Computed values

[DFT (LDA)] gamma′-Co3W: electronic density of states near the Fermi level (within about 0.2 eV) = 0.914 states/eV per atom, mean Fermi speed = 2.197 10⁵ m/s, maximum site-projected spin moment = 0.000 μB
[DFT-PBE] rhombohedral Sn3C in R3m: N(EF) = 0.410 states/eV per atom, mean Fermi speed = 9.255 10⁵ m/s
[DFT (LDA)] Zr2Rh in I4/mcm, -2.25% biaxial strain in the (001) plane, other dimensions held: theoretical VBM–CBM gap = 0.00 eV; vs measured: unstrained Zr2Rh (I4/mcm): band gap = 0 eV (a metal, no gap)
[PET-MAD-S 1.6 (machine-learned potential)] orthorhombic ordered AlAs0.75Sb0.25 in Pmm2, biaxial ε∥ = -2.4%, (100) plane: energy difference ΔE with respect to the unstrained lattice = 11.67 meV per atom, average of the two in-plane principal stresses (tension taken as positive) = -3.281 GPa
[DFT (LDA)] rutile hafnium(IV) oxide: mean atomic volume = 12.1 Å^3/atom; vs measured: HfO2 (P21/c): volume = 11.53 Å³/atom (diffraction)
[DFT (LDA)] B2 platinum manganese (remark: not the ground state): maximum site-projected spin moment = 3.578 μB; vs measured: MnPt (P4/mmm): ordered moment = 4.3 μB (for Mn, atomically ordered)
[DFT-PBEsol] trigonal AlGa2As3 in P3m1: effective mass of electrons = 0.05 m_e
[DFT-PBE] HfTiS4 in I-4m2, +0.5% biaxial strain in the (100) plane: mean atomic volume = 22.5 Å^3/atom